Calculated properties

VMnOsGe in F4̄3m, No. 216 by r2SCAN → mean atomic volume 13.7 Å^3/atom
clinohedrite (CaZnSiO₄·H₂O) by r2SCAN → calculated density 3.35 g/cm³, energy above the convex hull of competing phases -11 meV per atom, E_coh per atom 5.00 eV per atom [experiment: density 3.33 g/cm³ (clinohedrite)]
GdReO₄I₂ in C222₁, No. 20 by r2SCAN → site magnetic moment (max.) 6.92 Bohr magnetons, magnetisation μ0M 0.00 T, FM stabilisation energy against the most favourable competing order -1 meV per magnetic atom
BiInS₃ in Pnma, No. 62 by r2SCAN → ΔEf -0.60 eV per atom
BaHfN2 in P4/nmm, gap: HSE06, wavelength: 450, thickness: 500 by an independent-particle absorption spectrum (r2SCAN, shifted to HSE06's gap) → calculated absorption onset relative to the band gap 0.04 eV, real refractive index (450 nm) 2.85, birefringence (λ = 450 nm) 0.328
CsClO4·H2O in P21 by r2SCAN+rVV10 → calculated density 3.02 g/cm³, energy above the convex hull of competing phases 33 meV per atom, E_coh per atom 3.21 eV per atom
YMnAl in Imma, No. 74 by r2SCAN+rVV10 → calculated density 4.74 g/cm³, energy above the convex hull of competing phases -17 meV per atom, E_coh per atom 4.23 eV per atom, DOS at EF 0.79 per eV per atom
SiIF₇ in P1̄, No. 2 by r2SCAN+D4 → mean atomic volume 16.5 Å^3/atom
Hf3Mo2Si3 in P63/mcm by r2SCAN → net magnetic moment μ 0.00 μB/atom
Na₂LiAsS₄ in I4̄2m, No. 121 by HSE06 → net magnetic moment μ 0.00 μB/atom
PtI₃Cl in P1̄, No. 2 by HSE06 → calculated band gap 1.40 eV
K₂PbO₃ in Cmc2₁, No. 36 by HSE06+D3 → net magnetic moment μ 0.00 μB/atom
Rb₂KBF₆ in Fm3̄m, No. 225 by HSE06 → calculated smallest direct band-gap energy Eg,dir 8.61 eV, calculated density 3.74 g/cm³, energy above the convex hull of competing phases 335 meV per atom
Li₂W₂O₇ in Imm2, No. 44 by PBE → mean atomic volume 35.4 Å^3/atom [experiment: Li2W2O7 (P-1): volume 12.26 Å³/atom (diffraction)]
SrSc₂Ac₂O₇ in I4/mmm, No. 139 by PBE → ΔEf -3.32 eV per atom
Sr₂Pt₃O₈ in C2/m, No. 12 by r2SCAN → calculated density 8.95 g/cm³, energy above the convex hull of competing phases 47 meV per atom, E_coh per atom 4.78 eV per atom
CsRbO in P6̄2m, No. 189 by r2SCAN+rVV10 → ΔEf -1.13 eV per atom
LiCrPO₄ in Pnma, No. 62 by r2SCAN+U → net magnetic moment μ 0.00 μB/atom
LuV2Ga4 in I4/mmm by r2SCAN → FM stabilisation energy against the most favourable competing order -126 meV per magnetic atom
KCoO₂ in I4̄2d, No. 122 by PBE → mean atomic volume 15.1 Å^3/atom [experiment: KCoO2 (P4/nmm): volume 14.36 Å³/atom (diffraction)]
Mg₃Mn₂Zn₃ in Pn3̄m, No. 224 by r2SCAN → site magnetic moment (max.) 3.97 Bohr magnetons, magnetisation μ0M 0.68 T, spin polarization ratio at the Fermi energy (absolute value) 19 %, FM stabilisation energy against the most favourable competing order 48 meV per magnetic atom
Na₂Cd₂O₃ in I4₁md, No. 109 by r2SCAN → calculated smallest direct band-gap energy Eg,dir 1.15 eV
LaTiTaO₆ in C2, No. 5 by the study of doping limits (r2SCAN, against HSE06's band edges) → p-type Fermi-level pinning energy above the valence-band maximum 2.46 eV, n-type doping limit below the CBM 0.86 eV
PbAu2Br4 in P-1 by r2SCAN+rVV10 → net magnetic moment μ 0.00 μB/atom